Simulation summary

Calculations on a Co2 Ni1 Si6(11-20) slab (P-3m1) (5.7 Å film) with rev-vdW-DF2 yield a density of states within about 0.2 eV of the Fermi energy of 0.532 states/eV per atom. With DFT-r2SCAN, we obtain for the (100) surface of tetragonal LaVO4 (I41/amd) (7.5 Å film) a calculated bandgap energy of 3.5 eV. In the lab, bulk LaVO4 (monoclinic monazite, P21/c) shows a band gap of 3.5 eV (powder). Calculations on a neutral Sb-on-Al antisite defect (next to 3 P and 1 Sb) in Al2 P1 Sb1 (R3m) (28-atom cell) with DFT-HSE06 yield a calculated width of the largest electronic gap close to E_F of 1.233 eV and a calculated gap between the highest occupied and lowest unoccupied levels of 1.233 eV. With DFT-PBE, we obtain for a neutral Ga vacancy defect in Al1 Cu2 Ga1 O4 (P-3m1) (32-atom cell) an average nearest-neighbor outward relaxation at the defect site of 0.118 Å and a maximum change in position of a host atom of 0.127 Å. With DFT-PBEsol, we obtain for a neutral O vacancy defect (next to 1 Hf and 1 Zr) in Hf1 O8 Zr3 (I-42m) (24-atom cell, from the pure elements) (remark: doubtful: it includes the strain energy of another functional's geometry) a defect formation energy of 6.1 eV. With HSE06@PBE, we obtain for a freestanding sheet of Cl1 Ge2 N1 (Pmn21) (1 layer) an ionisation energy of 5.7 eV. With PET-OMAD-S (machine-learned potential), we obtain for Mo1 W2 (P-3m1) a ΔH_f of 0.0 eV atom⁻¹. Calculations on a freestanding sheet of S1 Se3 W2 (P2/m) (1 layer) with PBE0@PBE (remark: doubtful) yield an ionisation energy of 6.0 eV. Calculations on Co1 Fe3 Ni1 Pt1 (Amm2) with MACE-MPA-0 (machine-learned potential) yield an incompressibility of 178 GPa. Calculations on O4 P1 V1 (I-4) with DFT-PBE yield an incompressibility of 18 GPa. With PET-OMat-S+D3(BJ) (machine-learned potential), we obtain for a wurtzite CdTe(10-10) slab (8.1 Å film) a γ_surf of 0.3 J m-2. Calculations on a Ge-for-Ga substitution in Al1 As1 Ga1 Sb1 (Pmm2) (1 in 8) with PET-OMat-S (machine-learned potential) yield a substitution energy of 0.8 eV.